| Formula | Space group | Case | Method | Remark | Result | experiment |
|---|---|---|---|---|---|---|
| silver chloride | R3m | (11-20) surface plane, 8.4 Å slab | HSE12 | doubtful: it includes the strain energy of another functional's geometry | specific surface energy 0.20 J m⁻² | - |
| Rb2AgCrCl6 | Fm-3m | neutral vacant Ag site, 40-site supercell | DFT-PBEsol | - | net spin magnetization integrated over the cell 11 μ_B; maximum site-projected spin moment 2.652 μ_B | - |
| Pt2NiCu9 | P-3m1 | - | r2SCAN+rVV10 | - | E_f -0.08 eV per atom | - |
| CsRb3K2As2 | P3m1 | Sr substituting for Cs, 1 in 4 | DFT-HSE06 | - | calculated maximum bandgap in the neighbourhood of the Fermi energy 0.359 eV; calculated ε(lowest unoccupied) − ε(highest occupied) 0.000 eV | - |
| MgCd4Zn3S8 | Pm | - | DFT-HSE06 | - | calculated maximum bandgap in the neighbourhood of the Fermi energy 2.481 eV; calculated ε(lowest unoccupied) − ε(highest occupied) 2.481 eV | - |
| Sc2TeSe | P4/mmm | - | DFT-PBEsol | - | density of states N(E) averaged over approximately EF ± 0.4 eV 0.693 states/eV per atom; ΔH_mix relative to ScSe (Fm-3m) and ScTe (Fm-3m) 65.25 meV/atom | - |
| La3SnO3 | P-1 | As substituting for O (site 3 of 3), 1 in 12 | DFT-r2SCAN | doubtful | substitutional energy 4.35 eV | - |
| TaMoS2Se2 | P3m1 | substitutional P impurity at the Se site (site 1 of 4), sublattice concentration 1/12 | PET-MAD-S 1.6 (machine-learned potential) | doubtful: it includes the strain energy of another functional's geometry | substitutional energy 0.89 eV | - |
| Zr4Al | I4/m | (1 1 0) surface plane, 14.9 Å slab | DFT (LDA) | - | density of states N(E) averaged over approximately EF ± 0.2 eV 1.385 states/eV per atom | - |
| Y3Co | Pnma | (0 0 1) surface plane, 15.4 Å slab | BEEF-vdW | - | density of states N(E) averaged over approximately EF ± 0.2 eV 1.350 states/eV per atom | - |
| BaMgAu2Zn2 | C2/m | neutral O interstitial, 24-atom cell, from the pure elements | MS-B86bl | doubtful: it includes the strain energy of another functional's geometry | E_f -2.87 eV | - |
| NbAgGa2 | P4/mmm | - | DFT-r2SCAN | - | density of states N(E) averaged over approximately EF ± 0.4 eV 0.280 states/eV per atom | - |
| NpRu2Si2 | I4/mmm | - | PBEsol+SOC | - | density of states N(E) averaged over approximately EF ± 0.2 eV 1.537 states/eV per atom; maximum site-projected spin moment 2.898 μ_B; max. abs. orbital moment on a single atom 3.363 μ_B | ordered moment = 1.5 μB (for Np) |
| Na6MgSn2 | C2/m | - | DFT-PBEsol | - | E_f -0.15 eV per atom | - |
| LaScNi2Sn2 | P-3m1 | (10-10) surface plane, 15.3 Å slab | DFT-HSE06 | doubtful: it includes the strain energy of another functional's geometry | specific surface energy 1.64 J m⁻² | - |
| CuZnBi | F-43m | (1 1 0) surface plane, 4.4 Å slab | r2SCAN+SOC | - | E_vac − EF 3.41 eV | - |
| Hg3HfS2Cl6 | P21/c | substitutional Te impurity at the Cl site (site 2 of 3), sublattice concentration 1/24 | DD-RSH-CAM | doubtful | calculated maximum bandgap in the neighbourhood of the Fermi energy 2.293 eV | - |
| Y4NiPd3Si2 | Cm | - | DFT-PBEsol | - | E_f -0.86 eV per atom | - |
| Al2PAs | P21/m | - | DFT (LDA) | - | directionally averaged hole effective mass (harmonic mean) 0.256 m_e | - |
| NbMo3S3Se5 | Cm | - | HSE06+D3(BJ) | - | density of states N(E) averaged over approximately EF ± 0.4 eV 0.226 states/eV per atom | - |
| Hf2Co6B | - | (111)-oriented film, about 9 Å thick, orientation given in the ordered crystal's axes, with iridium in place of the outermost cobalt | DFT-HSE06 | doubtful | E_vac − EF 5.31 eV | - |
| InGa2Al3P6 | C2 | - | DFT-HSE06 | - | CBM effective mass 0.37 m_e | - |
| U2CrN3 | Immm | substitutional S impurity at the N site (next to 2 Cr), 16.7% S substitution | DFT-HSE06 | doubtful | net spin magnetization integrated over the cell 2.024 μ_B; maximum site-projected spin moment 2.762 μ_B | - |
| In3AlP4 | I-42m | neutral Al vacancy, 32-atom cell, from the pure elements | DFT-PBEsol | - | E_f 4.74 eV | - |
| PdCuAl2 | P4/mmm | neutral vacant Cu site, 32-site supercell | r2SCAN+SOC | - | density of states N(E) averaged over approximately EF ± 0.4 eV 0.206 states/eV per atom | - |
| NiGeO3 | R-3 | (0001) surface plane, 13.6 Å slab | DFT-HSE06 | - | maximum site-projected spin moment 1.745 μ_B | - |
| Sc2AsTe | R-3m | substitutional Cl impurity at the Te site, sublattice concentration 1/7 | DFT-PBEsol | - | density of states N(E) averaged over approximately EF ± 0.4 eV 0.464 states/eV per atom | - |
| rhodium monoarsenide | Pnma | (1 0 0) surface plane, 8.4 Å slab | DFT-PBEsol | - | calculated E_gap 0.00 eV | bulk RhAs (B31, Pnma): band gap = 0 eV (a metal, no gap) |
| TiPt6Sn | P4/mmm | neutral Ti-on-Sn antisite, 32-site supercell | DFT-HSE06 | - | density of states N(E) averaged over approximately EF ± 0.4 eV 0.261 states/eV per atom | - |
| Ti2NiAl3 | P63/mmc | (10-10) surface plane, 13.2 Å slab | DFT-r2SCAN | doubtful | specific surface energy 1.81 J m⁻² | - |
| NiAl5 | P4/mmm | (1 1 0) surface plane, 3.9 Å slab | PBEsol+DMFT | - | largest screened d-shell local moment in the paramagnetic phase 0.015 μ_B; largest instantaneous d-shell moment m_inst 0.921 μ_B; effective mass enhancement 1.029 | - |
| Nb3Mo13 | Amm2 | substitutional Mn impurity at the Mo site (site 6 of 7), sublattice concentration 1/26 | DFT-HSE06 | - | substitutional energy 2.33 eV | - |